Simulation summary

Calculations on Sn4PbSe5 (space group I4/m) with DFT-LDA (remark: without LO-TO splitting) yield a highest zone-center phonon frequency of 133 cm⁻¹. Calculations on Cs2SrFeO6 (space group Fm-3m) with HSE06 hybrid DFT (remark: not the ground state) yield a largest spin moment on one atom of 2.219 μB. Calculations on SrPd3Au2 (space group P6/mmm) with DFT (PBEsol) yield a density of states within about 0.2 eV of the Fermi level of 0.585 states/eV per atom, a shear modulus (Hill average) of 50.58 GPa, a Young's modulus (Hill average) of 133.4 GPa, an elastic constant C11 of 173.7 GPa, an elastic constant C12 of 83.48 GPa and an elastic constant C13 of 88.90 GPa. With SCAN, we obtain for TaRh2Al3 (space group P4/mmm) a computed band gap of 0.00 eV. Calculations on TlK4CuO2S (space group P4/mmm) with evGW0@r2SCAN yield a computed band gap of 2.44 eV. Calculations on γ-CuI (space group F-43m) with rSCAN yield a volume of 27.2 Å³ per atom. As measured, CuI (F-43m) has a volume of 29.08 Å³/atom (diffraction). Calculations on La2LuAlO6 (space group P21/c) (at the lattice parameters of La2LuScO6) with r2SCAN meta-GGA yield a static dielectric constant of 38.2. Calculations on ordered In0.2Ga0.4Al0.4P (space group Cm) with HSE06 hybrid DFT yield a computed smallest direct gap of 2.183 eV. Calculations on ReWSe3Te (space group P3m1) with DFT-LDA yield a volume of 20.3 Å³ per atom. Calculations on ScSbO4 (space group Cmmm) with WC yield a formation energy of -2.41 eV per atom. Calculations on RuTe2 (space group Pa-3) (3 GPa) with WC yield a density of states within about 0.4 eV of the Fermi level of 0.619 states/eV per atom. Calculations on SrP (space group Immm) with DFT (PBEsol) (remark: without LO-TO splitting) yield a highest zone-center phonon frequency of 435 cm⁻¹. With PET-OMAD-S (machine-learned potential), we obtain for In2BiAs (space group I-42d) a formation energy of -0.06 eV per atom. With v2-sregTM, we obtain for TaMnS4 (space group P2/m) a net magnetic moment of 0.59 μB per atom. With evGW@r2SCAN, we obtain for ordered In0.875Al0.125P (space group F-43m) a computed smallest direct gap of 1.724 eV. With MS-PBEl, we obtain for Ga2AlNSb2 (space group P3m1) a formation energy of 0.23 eV per atom.